Calculated properties

LaScAl2O6 [Imm2], +4.5% biaxial strain in the (010) plane | HSE06 | theoretical smallest direct gap: 5.262 eV
Mn<sub>2</sub>PI [Cm], under uniaxial strain of -2% in the [100] direction | HSE06 | theoretical smallest direct gap: 2.397 eV | largest spin moment on one atom: 4.263 μB
WMoS<sub>3</sub>Te [P3m1], +1.6% equibiaxial strain in (0001), other strain components zero | PBE+D3(BJ) | theoretical smallest direct gap: 1.159 eV
tetragonal SiS<sub>2</sub> [I-42d] | HSE06@PBE | theoretical smallest direct gap: 3.926 eV
cubic BaZrO<sub>3</sub> [Pm-3m], under biaxial strain of +1.2% in the (110) plane | PBE0@PBE | theoretical smallest direct gap: 5.804 eV [lab value: unstrained BaZrO3 (cubic perovskite, Pm-3m): smallest direct gap 4.89 eV (UV-visible transmittance)]
Cu<sub>2</sub>PbGeS<sub>4</sub> [I-4], +2.4% equibiaxial strain in (001), other strain components zero | LAK | theoretical smallest direct gap: 1.301 eV [lab value: unstrained Cu2PbGeS4 (P31): smallest direct gap 1.78 eV (powder, diffuse reflectance)]
SnWO<sub>5</sub> [Pmc2<sub>1</sub>] | HSE06@PBE | theoretical smallest direct gap: 3.623 eV
Cd<sub>2</sub>MgSe<sub>3</sub> [I-4m2] | HSE06@PBE | theoretical smallest direct gap: 2.023 eV
SnGeO<sub>2</sub> [Cmc2<sub>1</sub>] | HSE06 | theoretical smallest direct gap: 2.895 eV
rock salt AgCl, +1.12% shear, axes [110] and [001] | PBE | theoretical smallest direct gap: 2.893 eV [lab value: unstrained AgCl (Fm-3m): smallest direct gap 5.15 eV]
Cs<sub>3</sub>Bi<sub>7</sub>Se<sub>12</sub> [Cm], under uniaxial strain of +2% in the [100] direction | r2SCAN | theoretical smallest direct gap: 0.877 eV
PbSc2Te4, sheet | HSEsol | theoretical smallest direct gap: 1.989 eV